First-principles data

## Ti4CN(100) (space group Cmmm), 14.1 Å thin film
r2SCAN meta-GGA results
E_vac − EF: 3.63 eV

## Pt4Ti4Ge3Si (space group Amm2), neutral missing Ti atom (v_Ti) (site 1 of 3), 24-atom supercell, elemental reference states
r2SCAN meta-GGA results
remark: doubtful: it includes the strain energy of another functional's geometry
defect formation enthalpy ΔHf: 4.53 eV

## WTiO5(100) (space group Pmn2_1), 3.8 Å thin film
MACE-MPA-0 (machine-learned potential) results
surface energy per unit area: 0.43 J/m2

## GeSiO4 (space group Cmmm), (100) surface, 6.1 Å film
DFT (PBEsol) results
E_vac − E_CBM: 4.95 eV

## Al3MgB8 (space group P6/mmm), C substitutional on B (C_B) (site 2 of 2), doped with 12.5% carbon
r2SCAN meta-GGA results
electronic density of states near the Fermi level (within about 0.4 eV): 0.127 states/eV per atom

## low quartz (SiO2), (0001) facet, 9.2 Å thin film
DFT (PBE) results
ionization potential: 8.36 eV
experiment: SiO2 (amorphous): ionisation energy 9.4 eV

## t-NbLaO4(001), 8.8 Å thin film
r2SCAN meta-GGA results
computed smallest direct gap: 4.436 eV
experiment: bulk NbLaO4 (monoclinic fergusonite, C2/c): band gap 4.35 eV (powder, UV-vis diffuse reflectance)

## Ga2In2S3Te (space group Cm), nanosheet, 2-layer stack
PBE+D3(BJ) results
computed smallest direct gap: 1.019 eV

## Cu2CoSnS4 (space group I-42m), Fe substituting for Co, 1 in 4
r2SCAN meta-GGA results
total magnetization of the cell: 1 μB
largest local spin magnetic moment μ_spin: 3.199 μB

## Ga2SeS (space group C2/m)
DFT-LDA results
volume per atom: 22.4 Å^3/atom

## Ge2Al2S5 (space group P-3m1)
MS2 results
computed energy band gap: 0.00 eV

## ZrO2 (space group Pca21)
DFT (PBEsol) results
cell parameter a: 5.257 Å
b-axis length: 5.051 Å
length of lattice vector c: 5.071 Å
mass per unit volume: 6.078 g cm⁻³
mean NN distance: 2.066 Å
shortest interatomic distance d_min: 2.035 Å
experiment: a = 5.26, b = 5.068, c = 5.077 Å (diffraction, on the paper's own axes); ZrO2 (phase not stated): density 5.76 g/cm³

## Be8SbTe7 (space group Fmm2), closely spaced dopants
DFT (PBE) results
total magnetization of the cell: 0.000 μB
largest local spin magnetic moment μ_spin: 0.000 μB

## Al4C2Si(11-20) (space group R-3m), 3.6 Å thin film
PET-OMAD-S (machine-learned potential) results
surface energy per unit area: 1.32 J/m2

## MoW (space group Amm2)
DFT (PBEsol) results
electronic density of states near the Fermi level (within about 0.4 eV): 0.559 states/eV per atom

## TaVSe4(100) (space group Cmmm), 8.7 Å thin film
DFT (PBEsol) results
electronic density of states near the Fermi level (within about 0.2 eV): 0.543 states/eV per atom
spin polarisation in the vicinity of the Fermi level: 65.42 %
largest local spin magnetic moment μ_spin: 1.558 μB

## SnGeSe4 (space group C2/m), nanosheet, 1L nanosheet
PBEsol+D3(BJ) results
E_vac − E_CBM: 5.38 eV

## Sc2SeTe2 (space group R-3m)
optB88-vdW results
electronic density of states near the Fermi level (within about 0.2 eV): 0.088 states/eV per atom

## Ge2SiC(010) (space group Cm), 4.7 Å thin film
r2SCAN meta-GGA results
remark: doubtful
electronic density of states near the Fermi level (within about 0.2 eV): 0.237 states/eV per atom

## SnPtS4 (space group P-3m1), Bi substituting for Sn, under +2% of biaxial strain in the (0001) plane, 1 in 4
optB88-vdW results
ΔE_sub: 1.13 eV

## BiK2SbTe4(010) (space group C2/m), 11.2 Å thin film
SevenNet-l3i5 (machine-learned potential) results
surface energy per unit area: 0.26 J/m2

## Ni4ZrAs2(001) (space group P4_2/mnm), 7.4 Å thin film
DFT-LDA results
computed energy band gap: 0.00 eV

## Zn2CdMgO4 (space group P3m1)
DFT-LDA results
bulk modulus: 134 GPa

## Al3Pd5 (space group Pbam), neutral missing Pd atom (v_Pd) (next to 5 Al and 7 Pd), Al-rich limit, 32-atom supercell
RPBE results
remark: doubtful: it includes the strain energy of another functional's geometry
defect formation enthalpy ΔHf: 0.05 eV